Calculated properties

| Formula | Symmetry | System | Functional | Remark | Result | experiment |
|---|---|---|---|---|---|---|
| (101) CaGaLa2 surface | P4/mmm | - | r²SCAN | - | E_surf 0.59 J/m^2 | - |
| Hg3Te2Se | C2 | - | HSE06 | - | calculated minimum vertical gap between the valence and conduction bands 1.15 eV | - |
| B2O6PbZn | P2_1/c | - | r²SCAN | - | crystallographic density D_x 6.32 g/cm3; decomposition energy (negative if stable) 36 meV/atom; cohesive energy of the solid 5.28 eV atom⁻¹ | - |
| AgSc3S4Cl2 | C2/m | - | r²SCAN | - | crystallographic density D_x 3.30 g/cm3; cohesive energy of the solid 4.87 eV atom⁻¹ | - |
| TaRe2Rh3 | P2/c | - | r²SCAN | - | magnetic moment 0.00 μB per atom | - |
| K2MgSiS4 | P4/nbm | - | HSE06 | - | calculated minimum vertical gap between the valence and conduction bands 4.17 eV | - |
| V5S8 | C2/m | compare: elements | RPBE | - | V_0 (RPBE) 17.74 Å³ per atom; ΔE_f (RPBE) -0.870 eV atom⁻¹; maximum local magnetic moment (RPBE) 1.69 μB | - |
| Ti4Co7Ge4 | Fd-3m | - | r²SCAN | - | shear modulus 96 GPa; E-modulus 246 GPa | - |
| O6Sb2W | P1 | - | r2SCANh | - | calculated electronic band gap 2.61 eV | O6Sb2W (P-1): band gap 2.38 eV (nanostructure, UV-vis absorption edge of a suspension) |
| vacancy-ordered double perovskite Cl6Rb2Zr | Fm-3m | - | r2SCAN+rVV10 | - | formation energy from the elements -2.34 eV atom⁻¹ | - |
| C3In2N6 | C2/m | - | r2SCAN+rVV10 | - | magnetic moment 0.00 μB per atom | - |
| PdPt3Sn4 | P-3m1 | - | r²SCAN | - | cell volume per atom 20.3 Å³ per atom | - |
| AgCd10GdO8S4 | P1 | - | r²SCAN | - | cell volume per atom 16.9 Å³ per atom | - |
| B4Pb2Zr3 | P-3m1 | - | r2SCAN+rVV10 | - | cell volume per atom 15.3 Å³ per atom | - |
| (001) Fe2Ir2Mg surface | P4/nmm | - | r²SCAN | - | work function φ 2.91 eV | - |
| Ga2MgTe4 | I-4 | - | DD-RSH-CAM with spin-orbit coupling | - | calculated bandgap difference (lowest direct − fundamental, DD-RSH-CAM) 0.30 eV | - |
| BePt5Ta | P4/mmm | - | r²SCAN | - | formation energy from the elements -0.73 eV atom⁻¹ | - |
| CuAu3Be4 | R3 | (10-11) surface | r²SCAN | - | E_surf 1.29 J/m^2 | - |
| (01-1) MoNaSSe surface | P-1 | - | r2SCAN+rVV10 | may be polar | E_surf 0.75 J/m^2 | - |
| NiSi2 | Fm-3m | - | GGA-PBEsol | - | calculated electronic band gap 0.00 eV | - |
| (001) Ac3GeTe2 surface | I4/mmm | - | r2SCAN+rVV10 | - | E_surf 0.42 J/m^2 | - |
| O2Ti | Fmm2 | - | HSE06 | - | calculated minimum vertical gap between the valence and conduction bands 3.98 eV | O2Ti (anatase, I41/amd): smallest direct gap 3.5 eV |
| HfN2Zn | Pna2_1 | - | r²SCAN | - | K_0 152 GPa | - |
| La5Se4S4 | I-4 | (001) surface | r2SCAN+rVV10 | - | E_surf 0.59 J/m^2 | - |